How well do first-principles methods describe Ba3InCl3F6 (P63/m)?

Volume. In the lab it is 20.28 Å³/atom (293 K, diffraction). Calculations give 20.35 Å³/atom with DFT-r2SCAN.